Calculated properties

PBE predicts that N5 Ti3 V1 Zr1 (No. 107) has a mean density of states in a window of roughly ±0.2 eV centred on E_F of 0.519 states/eV per atom, a DOS spin polarization near E_F of 12.39 % and a largest local spin magnetic moment μ_spin of 0.562 μ_B. PBEsol predicts that Ca122 (CaFe2As2) (No. 139) (fixed CaPd2As2 cell) has a mean density of states in a window of roughly ±0.2 eV centred on E_F of 1.043 states/eV per atom, a DOS spin polarization near E_F of -33.00 %, a largest local spin magnetic moment μ_spin of 1.457 μ_B, a direction-averaged Drude plasma frequency of 3.296 eV, a basal-plane Drude plasma energy ħω_p of 3.595 eV and an unscreened plasma frequency along c of 2.597 eV. In experiments on unstrained CaFe2As2 (I4/mmm), the ordered moment is 0.8 μB (for Fe) and the plasma energy is 1.86 eV (single crystal, in the basal plane, 300 K, ab-plane reflectance). MS2 gives Ag3 Ge1 (No. 221) a mean density of states in a window of roughly ±0.2 eV centred on E_F of 0.329 states/eV per atom and a Fermi-surface average of v_F of 10.29 10⁵ m/s. LDA (VWN) gives NaLiNbSe2 (P3m1) a mean density of states in a window of roughly ±0.2 eV centred on E_F of 0.404 states/eV per atom. LDA predicts that D03 Fe3Ga (Fm-3m) has a mean density of states in a window of roughly ±0.2 eV centred on E_F of 0.839 states/eV per atom, a Fermi-surface average of v_F of 2.542 10⁵ m/s, a DOS spin polarization near E_F of -40.98 % and a largest local spin magnetic moment μ_spin of 2.400 μ_B. When Fe3Ga (Fm-3m) is measured, the ordered moment is 2.18 μB (for Fe, 298 K, site D). PBE gives WTaGe2Si2 (P4/mmm) a mean density of states in a window of roughly ±0.2 eV centred on E_F of 0.243 states/eV per atom. PW91 predicts that Al1 Bi2 Ga1 (No. 156) has a mean density of states in a window of roughly ±0.2 eV centred on E_F of 0.031 states/eV per atom. LDA (VWN) predicts that Al2 C5 Ta3 (No. 12) has a mean density of states in a window of roughly ±0.2 eV centred on E_F of 0.186 states/eV per atom.